## CaNiCoC2 (I-4m2)
HSE06 hybrid DFT results
V/N: 11.4 Å³/atom

## Ca4PS2Cl (I4/mmm)
GGA-PBEsol results
V/N: 23.1 Å³/atom

## Ba4NiAsO8 (Cmmm)
r2SCAN meta-GGA results
V/N: 14.8 Å³/atom

## YbI2 (ytterbium(II) iodide) (Pnnm)
MS-PBEl results
V/N: 42.8 Å³/atom

## In2B2NAs3 (Amm2), at 3 GPa
PET-OMat-S (machine-learned potential) results
V/N: 17.4 Å³/atom

## CdB2O4 (cadmium metaborate) (I4/m), -1.2% [001] uniaxial strain
DFT-LDA results
V/N: 9.4 Å³/atom

## antifluorite magnesium silicide
PET-OMAD-S (machine-learned potential) results
V/N: 21.1 Å³/atom
experiment: volume 21.34 Å³/atom (diffraction)

## PtNiPb2O6 (R3)
PET-OMat-S (machine-learned potential) results
V/N: 13.0 Å³/atom

## TaV5Rh2 (P-4m2), +2% isotropic strain within the (001) plane
BEEF-vdW results
V/N: 14.8 Å³/atom

## C18H16S2 (P21/c), at 1.5 GPa
r2SCAN+D3(BJ) results
V/N: 8.9 Å³/atom
experiment: C18H16S2 (P21/c) at ambient pressure: volume 10.58 Å³/atom (300 K, diffraction)

## MoReS2Te2 (P-6m2)
rev-vdW-DF2 results
V/N: 21.6 Å³/atom

## SrSi2-type barium disilicide, -1.5% isotropic strain within the (001) plane
GGA-PBEsol results
V/N: 24.3 Å³/atom
experiment: unstrained BaSi2 (P-3m1): volume 25.20 Å³/atom (diffraction)

## InGa7Te3Se5 (P3m1), -1.5% biaxial strain in the (0001) plane
rev-vdW-DF2 results
V/N: 27.1 Å³/atom

## Cu3VO4 (copper(I) vanadate) (I-42m)
GGA-PBEsol results
V/N: 11.4 Å³/atom

## WSSe (P3m1), +0.75% isotropic strain within the (0001) plane
rev-vdW-DF2 results
V/N: 19.5 Å³/atom

## SnHfO4 (Cc)
SCAN results
V/N: 28.9 Å³/atom

## ordered Sn0.6Si0.4 (R3m), -0.8% [11-20] uniaxial strain
PET-OMAD-S (machine-learned potential) results
V/N: 28.2 Å³/atom

## ordered Ga0.8Al0.2Sb (Cm), +1.6% isotropic strain within the (11-20) plane
PET-MAD-S 1.6 (machine-learned potential) results
V/N: 29.7 Å³/atom

## UNi4Al (F-43m)
r2SCAN meta-GGA results
V/N: 13.2 Å³/atom

## Zr3AlN (Cmcm), +3% [010] uniaxial strain
r2SCAN+rVV10 results
V/N: 17.6 Å³/atom

## Ta3Ti5 (R32)
GGA-PBEsol results
V/N: 17.0 Å³/atom

## Rb3KMg2Pb2 (Pm)
GGA-PBEsol results
V/N: 41.7 Å³/atom

## YAlTa2O8 (P2)
GGA-PBEsol results
V/N: 11.4 Å³/atom

## Cr (chromium) (Im-3m), +0.5% isotropic strain within the (001) plane
OFR2 results
V/N: 11.1 Å³/atom
experiment: unstrained Cr (Im-3m): volume 11.99 Å³/atom (diffraction)